With HSEsol+SOC, we obtain for NbTa4PtAl2 (space group Pm, no. 6) (at the lattice parameters of NbMo4PtAl2) a N(E) within ~0.2 eV of EF of 0.339 states/eV per atom.
Calculations on Cr4CoRh (space group F-43m, no. 216) with PBEsol yield a theoretical bandgap of 0.0 eV.
Calculations on KRb2Ag3O6 (space group P2/m, no. 10) with r2SCAN yield a volume per atom of 17 Å3/atom.
Calculations on O'3-NaNiO2 (space group C2/m) (+1.5% biaxial strain in the (001) plane) with r²SCAN+rVV10 yield a highest spin moment of any atom of 0.860 μ_B. Experimentally, unstrained NaNiO2 (monoclinic Jahn-Teller distorted layered structure, C2/m) has an ordered moment of 1 μB (powder, for Ni, neutron diffraction).
With r2SCAN, we obtain for LiZrPdTl (space group P-43m, no. 215) a N(E) within ~0.4 eV of EF of 0.308 states/eV per atom.
Calculations on Zr3S2Te2Se2 (space group P1, no. 1) (P1 ordering, 53% unlike pairs) with HSE06+D3(BJ) (remark: doubtful: it includes the strain energy of another functional's geometry) yield a total energy with respect to the P1 configuration with 67% unlike-atom pairs of 0.665 meV atom⁻¹.
Calculations on Mn4FeIr3 (space group I4/mmm, no. 139) with HSE06 yield a N(E) within ~0.2 eV of EF of 0.600 states/eV per atom, a spin polarization near the Fermi level of 47.86 % and a highest spin moment of any atom of 3.712 μ_B.
With r²SCAN+SOC, we obtain for Ca3Mg3In2Ga (space group P-62m) a ΔHf of -0.4 eV per atom.
With PBEsol, we obtain for CuInGe2O6 (space group R3) a volume per atom of 11 Å3/atom.
With rVV10, we obtain for CS2 (space group P4_2/mnm, no. 136) ((001) plane strained biaxially by +2.25%, remaining dimensions unchanged) an energy relative to the unstrained structure of 0.900 meV atom⁻¹ and a ⟨σ∥⟩ (tension positive) of 0.303 GPa.
With HSE06, we obtain for hexagonal SrNiO3 (under biaxial strain of +0.8% in the (11-20) plane) a volume per atom of 12 Å3/atom.
With LC-ωPBE, we obtain for CrO2Cl2 (space group P2_1, no. 4) (under an applied pressure of 0.5 GPa) a theoretical lowest direct band-gap energy E_dir of 8.996 eV.
With MACE-MPA-0 (machine-learned potential), we obtain for Ga3Al2N2Sb3 (space group I-4m2) (remark: doubtful: it relaxed to a cell whose proportions differ from the given one's by over 8%) an elastic constant C11 of 79.97 GPa, an elastic constant C12 of 81.81 GPa, an elastic constant C13 of 68.73 GPa, an elastic constant C33 of 101.7 GPa and an elastic constant C44 of 16.82 GPa.
With MACE-MPA-0 (machine-learned potential), we obtain for Ta2MoFe (space group Fm-3m, no. 225) a minimum optical phonon frequency ω_min at the Γ point (imaginary modes negative) of 143.4 cm-1.
With r²SCAN+rVV10, we obtain for Mo2VSe2Te4 (space group P3m1, no. 156) (under biaxial strain of +2% in the (0001) plane) a highest spin moment of any atom of 1.407 μ_B, an energy relative to the unstrained structure of 7.780 meV atom⁻¹ and a ⟨σ∥⟩ (tension positive) of 2.209 GPa.
Calculations on Zr6RuS (space group P-1, no. 2) with MACE-MPA-0 (machine-learned potential) yield a ΔHf of -0.4 eV per atom.